Computed values

When bulk ZrO2 (P21/c) is measured, the band gap is 5.5 eV. At the HSE06@PBE level, the (001) surface of monoclinic ZrO2 (space group P21/c) (10.4 Å film) shows a calculated energy gap of 5.5 eV.

According to PET-OMat-S (machine-learned potential), Co1 Mg1 O6 Ti2 (space group #146) has an isotropic shear modulus μ (Hill approximation) of 73.04 GPa, a modulus of elasticity (Hill average) of 190.8 GPa, a highest Γ-point phonon frequency of the simulation cell of 679.1 1/cm, an E_mix (ref. CoTiO3 and MgTiO3, both R-3) of 0.296 meV/atom, a ν (Hill average) of 0.306 and a longitudinal wave speed cL in a polycrystal of 7.776 km s⁻¹.